Simulation summary

Within r²SCANh, β-Zr2N2S is found to have a calculated minimum direct band gap of 2.59 eV, a calculated band gap including spin-orbit coupling of 1.45 eV, a density of 5.55 g cm⁻³ and an energy relative to competing phases of -183 meV/atom. In experiments on Zr2N2S (P63/mmc), the optical gap is 2.9 eV (film, nanostructure, 99 nm, ellipsometry).